- ScZnAlO4 in R3m, -3% biaxial strain in the (0001) plane: HSE06+D3(BJ)-ATM theoretical smallest direct gap 5.089 eV
- Cd4Hg2SSe5 in P3m1, +1% uniaxial strain along [0001]: HSE06+D3(BJ) theoretical smallest direct gap 0.766 eV
- GeSi7 in Amm2, +1% uniaxial strain along [001], other dimensions held: hybrid DFT (HSE06) theoretical smallest direct gap 1.361 eV
- Mo2S3Se, sheet: DFT (r2SCAN) theoretical smallest direct gap 1.700 eV
- titanium dioxide in P3221, #154, (0001) plane strained biaxially by +1.6%, remaining dimensions unchanged: GFN1-xTB (tight binding) theoretical smallest direct gap 3.123 eV; vs experiment: unstrained TiO2 (anatase, I41/amd): smallest direct gap = 3.98 eV (experiment quoted from earlier work)
- ordered AgCl0.5Br0.5 in Imma, #74, +3.6% biaxial strain parallel to (001): HSE06@PBE theoretical smallest direct gap 1.893 eV
- sulfur in P3121, #152, (0001) plane strained biaxially by +2.25%, remaining dimensions unchanged: revPBE+D3 theoretical smallest direct gap 2.094 eV
- Ge5 Si7 in P3m1, #156, -1% biaxial strain parallel to (10-10): hybrid DFT (HSE06) theoretical smallest direct gap 0.887 eV